VBr2I (Ama2), spin-parallel state
functional: rev-vdW-DF2
cell volume per atom: 29.8 Å³/atom

triclinic CuWO4, (001)-plane biaxial strain: +2.4%
functional: r2SCAN
cell volume per atom: 11.4 Å³/atom
lab value: unstrained CuWO4 (P-1): volume 11.10 Å³/atom (diffraction)

EuNiGe3 (I4mm)
functional: PBEsol
cell volume per atom: 17.9 Å³/atom

BeCu2GeSe4 (I-4)
functional: HSE06
cell volume per atom: 20.4 Å³/atom

FeCo3N (Pm-3m), under uniaxial strain of -1.2% in the [110] direction
functional: PET-OMat-S (machine-learned potential)
cell volume per atom: 10.4 Å³/atom

CuCAsS (R3m)
functional: PET-OMat-S (machine-learned potential)
cell volume per atom: 20.8 Å³/atom

Mg2Y3Tl (P-3m1)
functional: HSE06
cell volume per atom: 27.1 Å³/atom

InCu2Sn4 (R-3m)
functional: r2SCAN
cell volume per atom: 23.0 Å³/atom

Hg6S4SeTe (Cm)
functional: Stillinger-Weber (force field)
cell volume per atom: 26.9 Å³/atom

MnCoPd2Ni2 (P2/m), under uniaxial strain of +0.75% in the [010] direction
functional: HSE06
remark: doubtful
cell volume per atom: 13.7 Å³/atom

UMn2Ge2 (I4/mmm), (001)-plane biaxial strain: +3.6%
functional: HSE06
remark: doubtful
cell volume per atom: 20.4 Å³/atom
lab value: unstrained UMn2Ge2 (I4/mmm): volume 17.12 Å³/atom (diffraction)

CdTl4P4Se (R3m), under uniaxial strain of +3.6% in the [1-100] direction
functional: r2SCAN
cell volume per atom: 28.3 Å³/atom

Sr2Mo2CP2 (C2/m), (100)-plane biaxial strain: +1%
functional: r2SCAN
cell volume per atom: 20.4 Å³/atom

Ti3Nb4N7 (R-3m), P = 3 GPa
functional: r2SCAN
cell volume per atom: 10.1 Å³/atom

MgIrZn2O6 (R3), P = 10 GPa
functional: MACE-MPA-0 (machine-learned potential)
cell volume per atom: 10.2 Å³/atom

BiCl5 (P6_3/mmc)
functional: LDA
cell volume per atom: 28.7 Å³/atom